| formula | symmetry | functional | remark | isotropic aggregate VP [km/s] | polycrystalline shear wave velocity [km/s] | Debye temperature (elastic) [K] | expt. |
|---|---|---|---|---|---|---|---|
| cubic Ca6N2BiSb | No. 225 | optB88-vdW | - | 5.392 | 3.405 | 390.4 | - |
| monoclinic In3Al3AsP5 | No. 8 | PET-OMAD-S (machine-learned potential) | - | 5.438 | 2.935 | 342.0 | - |
| Sc2AlInN4 | Cm | DFT-PBE | - | 8.162 | 4.781 | 705.8 | - |
| monoclinic In2Ga2P2SbAs | No. 6 | DFT-PBEsol | - | 4.529 | 2.515 | 283.9 | - |
| rhombohedral InGa3SbP3 | No. 160 | PET-OMat-S (machine-learned potential) | - | 4.814 | 2.774 | 316.2 | - |
| rock-salt ZnO | No. 225 | DFT-PBEsol | - | 6.307 | 3.113 | 485.4 | ZnO (P63mc): longitudinal speed of sound 6350 m/s; ZnO (wurtzite, P63mc): transverse speed of sound 2945 m/s, or 2.945 km/s, Debye temperature 416 K (extrapolated to 0 K) |
| monoclinic Al6Ga2P7N | No. 8 | PET-MAD-S 1.6+D3(BJ) (machine-learned potential) | - | 7.466 | 4.281 | 532.9 | - |
| diamond cubic Si | Fd-3m | DFT (r2SCAN) | - | 9.049 | 5.463 | 661.2 | longitudinal speed of sound 9 km/s (cubic), transverse speed of sound 5.39 km/s (single crystal), Debye temperature 625 K (approximate value) |
| monoclinic Al5InAs5P | No. 8 | GFN1-xTB (tight binding) | - | 4.908 | 2.473 | 293.7 | - |
| monoclinic Al6PSb4As | No. 6 | PET-OMat-S (machine-learned potential) | - | 5.022 | 2.845 | 312.7 | - |
| monoclinic ScIn2AlGa2N6 | No. 8 | DFT-PBE | - | 6.614 | 3.502 | 490.8 | - |
| cubic ordered AgBr0.75Cl0.25 | No. 215 | GFN1-xTB (tight binding) | - | 3.059 | 1.048 | 113.4 | - |
| trigonal Ru3TiAl2 | No. 164 | DFT-PBEsol | - | 6.734 | 3.681 | 513.4 | - |
| triclinic Al2In4SbAs4P | No. 1 | DFT-PBEsol | - | 4.445 | 2.423 | 269.1 | - |
| orthorhombic CdMg3SeTe2S | No. 25 | DFT-PBEsol | - | 3.972 | 1.865 | 203.7 | - |
| zinc-blende CdS | F-43m | DFT-PBE | - | 4.062 | 1.890 | 213.2 | CdS (P63mc): longitudinal speed of sound 4.5 km/s (300 K); CdS (hexagonal, point group 6mm, P63mc): transverse speed of sound 1800 m/s (single crystal, shear mode); CdS (wurtzite, P63mc): Debye temperature 215 K (calorimetric, low-temperature limit) |
| cubic ordered AlAs0.25P0.75 | No. 215 | GFN1-xTB (tight binding) | - | 6.629 | 3.659 | 437.1 | - |
| AlGa3Sb2As2 | Fmm2 | PET-OMat-S (machine-learned potential) | - | 4.455 | 2.611 | 287.9 | - |
| zinc-blende CdSe | No. 216 | DFT-PBE | - | 3.494 | 1.674 | 180.7 | CdSe (P63mc): longitudinal speed of sound 3.68 km/s (polycrystal, 295 K, ultrasonic pulse-echo), transverse speed of sound 1.54 km/s (single crystal, 300 K, piezoelectrically active shear mode), Debye temperature 181 K |
| cubic BaSnO3 | No. 221 | optB88-vdW | doubtful | 6.252 | 3.711 | 501.6 | longitudinal speed of sound 6.373 km/s (polycrystal, 95% dense, ultrasonic pulse-echo), transverse speed of sound 3.814 km/s (polycrystal, 95% dense, ultrasonic pulse-echo), Debye temperature 522 K (cubic, ceramic, from elastic constants, about 95% dense, ultrasonic pulse-echo) |
| In2AlGaAsSb3 | Amm2 | MACE-MPA-0 (machine-learned potential) | - | 3.832 | 2.039 | 214.9 | - |
| tetragonal In4AsP2Sb | No. 111 | DFT (LDA) | - | 4.240 | 2.261 | 248.6 | - |
| orthorhombic SnCSi10 | No. 21 | GFN1-xTB (tight binding) | - | 7.624 | 4.167 | 507.6 | - |
| InSb | - | DFT-PBEsol | doubtful: the k-mesh, or the interpolation on it, may be too coarse | 3.258 | 1.521 | 156.3 | longitudinal speed of sound 3.59 km/s (293 K), transverse speed of sound 1.91 km/s (293 K), Debye temperature 204 K (sphalerite, 300 K) |
| zinc-blende GaSb | F-43m | DFT-PBE | doubtful | 3.661 | 1.874 | 201.2 | longitudinal speed of sound 4.3 km/s, transverse speed of sound 2.52 km/s, Debye temperature 266 K |
| cubic ordered LiMg0.25Hg0.75 | No. 229 | DFT-PBE | - | 2.679 | 1.492 | 187.1 | - |
| rock-salt HfN | No. 225 | SevenNet-0 (machine-learned potential) | - | 5.438 | 2.610 | 385.1 | Debye temperature 291 K (NaCl type, 298 K, diffraction, X-ray Debye-Waller factors) |
| hexagonal ordered Zr0.5Ti0.5Re2 | No. 186 | DFT-PBEsol | - | 4.990 | 2.199 | 290.3 | - |
| Bh CoPt | No. 187 | DFT-PBEsol | - | 4.984 | 2.597 | 367.3 | - |
| monoclinic InGaNAs | No. 6 | SevenNet-l3i5 (machine-learned potential) | - | 4.070 | 1.957 | 244.7 | - |
| zinc-blende GaP | F-43m | PET-OMAD-S (machine-learned potential) | - | 5.764 | 3.286 | 399.9 | longitudinal speed of sound 6.3 km/s, transverse speed of sound 3.75 km/s, Debye temperature 456 K (zincblende) |
| cubic ordered AlAs0.75P0.25 | No. 215 | GFN1-xTB (tight binding) | - | 5.579 | 2.948 | 352.5 | - |